{"compound": "Ga2AlN3", "space_group": "P3m1, trigonal", "system": "+1.2% uniaxial strain along [11-20]", "method": "r²SCAN+D3(BJ)-ATM", "theoretical smallest direct gap [eV]": 3.027, "measured": "Ga2AlN3 (alloy, P63mc): band gap = 4.09 eV (film, photoluminescence peak)"}
{"compound": "AlN", "space_group": "P6_3/mmc, hexagonal", "method": "WC", "theoretical smallest direct gap [eV]": 2.551, "measured": "AlN (F-43m): smallest direct gap = 5.93 eV (film, spectroscopic ellipsometry)"}